First-principles data

We ran DFT-PBEsol on quadruple perovskite CaCu3Ti4O12 (biaxially strained by -0.75% in the (111) plane) and found that its cell length a is 7.351 Å, its theoretical density is 5.136 g/cc, its average distance from each atom to its closest neighbor is 1.975 Å, its d_min(Ca–first shell) is 2.569 Å, its maximum distance from Ca to its first-shell neighbors is 2.588 Å and its out-of-plane strain normal to (111) is 0.678 %. Experimentally, unstrained CaCu3Ti4O12 (cubic A-site-ordered perovskite, Im-3) has a = 7.391 Å (290 K, neutron powder diffraction).